DFT results

According to hybrid DFT (HSE06), tetragonal BeZn₄Te₅ (I4̄) has a computed band gap of 2.75 eV.

According to hybrid DFT (HSE06), hexagonal dihafnium sulfide (P6₃/mmc) (+0.75% shear, axes [0001] and [112̄0]) has a computed band gap of 0.00 eV.

According to DFT (PBEsol), tetragonal SrLa₂Te₂F₄ (I4/mmm) has a computed band gap of 0.59 eV.

At the DFT (r2SCAN) level, monoclinic strontium orthostannate (P2₁/c) shows a computed band gap of 3.04 eV. Experimentally, Sr2SnO4 (Cmce) has an optical gap of 4.6 eV (roughly, at an unstated temperature, by optical absorption).